Simulation summary

Task: estimate the PBEsol result for RhZr (space group Cmmm, no. 65).
Answer: theoretical Eg 0.00 eV
Experiment gives RhZr (phase not stated) a band gap of 0 eV (a metal, no gap).

Q: What does mBEEF give for Hf2Zr2C3S (space group Cmmm) (1 + 1 superlattice) (remark: doubtful: it includes the strain energy of another functional's geometry)?
A: The ΔHf is -1.11 eV per atom.

Task: estimate the PBEsol result for BaCu2EuF2Se2 (space group P4mm, no. 99) (SL with (m, n) = (1, 1)).
Answer: total magnetic moment per atom 0.87 μB/atom

Task: estimate the HSE06 result for ordered HfTe0.5Se0.5 (space group Pmc21, no. 26).
Answer: N(E) within ~0.4 eV of EF 0.243 states/eV per atom

Task: estimate the PBEsol result for Lu2TaNbO8 (space group P-1) (2 + 2 superlattice).
Answer: ΔHf -3.25 eV per atom

Task: estimate the LDA result for CrHfN2 (space group I41/amd, no. 141).
Answer: N(E) within ~0.4 eV of EF 0.375 states/eV per atom, spin polarization ratio near the Fermi energy 1.08 %, maximum local spin moment 2.120 Bohr magnetons, magnetocrystalline anisotropy K per atom (K > 0 for an easy axis) -0.022 meV per atom, magnetocrystalline anisotropy constant K (K > 0 for an easy axis) -0.356 MJ/m³ and orbital contribution to the magnetic moment of the most magnetic element -0.015 Bohr magnetons

Q: What does r2SCAN give for Y2Co4SiGe (space group Amm2) (1 + 1 superlattice) (remark: doubtful)?
A: The mean atomic volume is 15.8 Å³/atom.

Task: estimate the PBEsol result for ordered GeHf0.5Zr0.5O3 (space group Pm, no. 6) (SL with (m, n) = (1, 1)).
Answer: mean atomic volume 14.0 Å³/atom

Task: estimate the LDA result for a two-dimensional crystal of At2Pb.
Answer: theoretical lowest direct band-gap energy E_dir 2.262 eV

Q: What does PET-OMat-S (machine-learned potential) give for Au3GaSe4 (space group I-42m, no. 121)?
A: The Hill shear modulus is 13.97 GPa, the modulus of elasticity (Hill average) is 39.08 GPa, the elastic stiffness c11 is 73.73 GPa, the elastic stiffness c12 is 60.49 GPa, the elastic stiffness c13 is 59.42 GPa and the elastic stiffness c33 is 76.14 GPa.

Q: What does PBEsol give for ordered MgS0.5Te0.5 (space group I-42d, no. 122)?
A: The ΔHf is -1.10 eV per atom.

Task: estimate the LDA result for MnS2 (space group P-3m1, no. 164).
Answer: mean atomic volume 14.9 Å³/atom
As measured, MnS2 (Pa-3) has a volume of 18.76 Å³/atom (diffraction).